DFT results

At the r2SCAN with independent particles and G0W0's gap, at long wavelengths level, Li2TiGeO5 (space group P4/nmm) (on the r2SCAN structure) shows a refr. index of 1.78 and a Δn of 0.0742.

According to MACE-MPA-0 (a learned potential that was trained on PBE), at its own relaxed structure and not DFT's, B4C (space group Cm) has a formation enthalpy of -0.04 eV atom⁻¹. Measurements on B4C (R-3m) find a formation enthalpy of -17.1 kcal/mol (298 K).

At the r2SCAN level, Rb2CO3 (space group P2_1/c) shows an average volume per atom of 18.1 Å^3/atom. Experiment gives Rb2CO3 (P21/c) a volume of 17.98 Å³/atom (diffraction).

According to r2SCAN+D3, Na2SrGeS4 (space group R3c) has an a-axis lattice constant of 23.423 angstrom and a unit cell dimension c of 6.899 angstrom. In experiments on Na2SrGeS4 (R3c), a = 23.543, c = 6.946 Å (296 K, diffraction).

According to vdW-DF3-opt2, orthorhombic LaGaO3 (space group Pnma) has a G_iso of 80.7 GPa, a tensile modulus (isotropic) of 208 GPa, an isotropic Poisson ratio ν of 0.285, an elastic stiffness constant C11 of 241 GPa, an elastic stiffness constant C12 of 95.8 GPa and an elastic stiffness constant C13 of 104 GPa.

According to G₀W₀@r2SCAN, RbCu2VS4 (space group Ama2) (on the r2SCAN structure) has a calculated minimum direct band gap of 2.19 eV. In the lab, it shows a band gap of 1.45 eV (optical measurement).

According to r2SCANh, kagome Fe3Sn2 has a net magnetization of 1.64 μB per atom. In the lab, Fe3Sn2 (R-3m) shows a net moment of 1.26 μB/atom (roughly, at 5 K, by magnetometry, on a single crystal).

According to BLYP, orthorhombic DyFeO3 (remark: in its own antiferromagnetic order; 4f moments left out) has a net magnetization of 0.00 μB per atom.

At the HSE06 level, NiCr2O4 (space group Fd-3m) shows a K0 of 198 GPa. In experiments on NiCr2O4 (I41/amd), the bulk modulus is 183 GPa (powder, 300 K, synchrotron XRD in helium-loaded diamond-anvil cell).

At the r2SCAN+D4 level, rock-salt HfN (space group Fm-3m) shows an elastic stiffness constant C33 of 621 GPa, an elastic stiffness constant C44 of 127 GPa and an elastic stiffness constant C66 of 127 GPa. Measurements on HfN (Fm-3m) find a C44 of 150 GPa (rock salt).

At the PBE level, FeCr2O4 (space group Fd-3m) shows an average volume per atom of 10.5 Å^3/atom. In the lab, FeCr2O4 (Fd-3m) shows a volume of 10.50 Å³/atom (diffraction).

According to r2SCANh, Ca2CuO3 (space group Immm) has an a-axis lattice constant of 3.241 angstrom, a lattice constant b of 3.761 angstrom and a unit cell dimension c of 12.164 angstrom. Experiment gives it a = 3.259, b = 3.779, c = 12.239 Å (diffraction, on the paper's own axes).

At the revTPSS level, rhombohedral V2O3 shows an a-axis lattice constant of 4.906 angstrom and a unit cell dimension c of 14.118 angstrom. As measured, it has a = 4.952, c = 14.002 Å (diffraction).

According to B3LYP, BaTi4O9 (space group Pmmn) has a high-frequency dielectric constant of 4.78.

At the HSE06 level, alpha-Bi2O3 (space group P2_1/c) shows a calculated minimum direct band gap of 3.70 eV. Experimentally, Bi2O3 (β, tetragonal, P-421c) has a band gap of 2.58 eV.

According to rVV10, Tl6SI4 (space group P4/mnc) has an average volume per atom of 37.8 Å^3/atom. As measured, it has a volume of 36.69 Å³/atom (293 K, diffraction).

At the r2SCAN0 level, ZrIrSn (space group P-62c) shows a formation enthalpy of -1.02 eV atom⁻¹.

At the revPBE level, CaF2 (space group Fm-3m) shows a longitudinal sound speed of 6.18 km s⁻¹, a transverse speed of sound of 3.37 km s⁻¹ and a Debye temperature TD of 451 K. As measured, it has a longitudinal speed of sound of 6.655 km/s (fluorite, 298 K, Hill average of single-crystal constants, pulse ultrasonic), a transverse speed of sound of 3760 m/s and a Debye temperature of 508 K (calorimetric, low-temperature heat capacity).

According to LAK, NaCl-type CeN has an average volume per atom of 17.4 Å^3/atom. In the lab, CeN (Fm-3m) shows a volume of 15.73 Å³/atom (diffraction).

According to PBE+D3, rock-salt KBr (space group Fm-3m) has a zone-center TO phonon frequency of 117 cm^-1. When it is measured, the zone-centre TO phonon is 114.8 cm⁻¹ (NaCl structure, hyper-Raman).

At the r2SCAN+D4 level, Tl4Ta2S11 (space group P-1) shows an a-axis lattice constant of 7.859 angstrom, a lattice constant b of 8.927 angstrom, a unit cell dimension c of 13.357 angstrom, a unit cell angle ∠(b, c) of 72.57 deg, an angle between the a and c axes of 88.63 deg and an interaxial angle gamma of 85.68 deg.

According to PBEsol, NiO (space group Fm-3m) (r2SCAN+U relaxed structure) (remark: on the structure from r²SCAN+U) has a high-frequency dielectric constant of 21.2. Experiment gives it an electronic permittivity of 5.4.

According to LAK, LiCrGe2O6 (space group P21/c) has a net magnetization of 0.30 μB per atom.

According to SCAN, CsCu2I3 (space group Cmcm) has a formation enthalpy of -0.70 eV atom⁻¹.